Computed values

formula & space group & system & expt. & theory & remark & calculated bandgap energy [eV] \\
\hline
hexagonal chromium(II) sulfide & P6$_{3}$/mmc & - & - & LAK & not the ground state & 0.00 \\
rhombohedral CsInS$_{2}$ & R$\bar{3}$m & on the lattice of CsScS2 & - & HSE06 & - & 3.08 \\
Cs2PbF6 & Fm-3m & on the lattice of Cs2SnF6 & - & LDA & - & 3.95 \\
tetragonal HgLiRbSe$_{2}$ & I$\bar{4}$m2 & - & - & DD-RSH-CAM & - & 1.88 \\
NiCu6 & Fmmm & - & - & EV93 & - & 0.00 \\
carbon dioxide-III & Cmce & at 8 GPa & - & HSE06+D3 & doubtful: two programs disagree under rVV10 & 8.21 \\
ScAl3S4F4 & P3m1 & - & - & HSE06+D3 & - & 4.65 \\
tetragonal CdSe$_{4}$Zn$_{3}$ & I$\bar{4}$2m & - & CdSe4Zn3 (alloy, F-43m): band gap 2.46 eV (film, 15 K, photoluminescence) & B3PW91 & - & 2.28 \\
tetragonal AuLiO$_{4}$Sr$_{2}$ & P4/mmm & - & - & evGW@r2SCAN & - & 3.40 \\
monoclinic C$_{6}$H$_{6}$Se$_{4}$ & P2$_{1}$ & at 2 GPa & - & DD-r2SCANH+SOC & - & 1.83 \\
SrCa2In2As4 & P-1 & P-1 order & - & PBEsol & - & 0.22 \\
hexagonal B$_{2}$Co$_{3}$Sc & P6/mmm & +1.5% shear strain between [11-20] and [0001] & - & PBEsol & - & 0.00 \\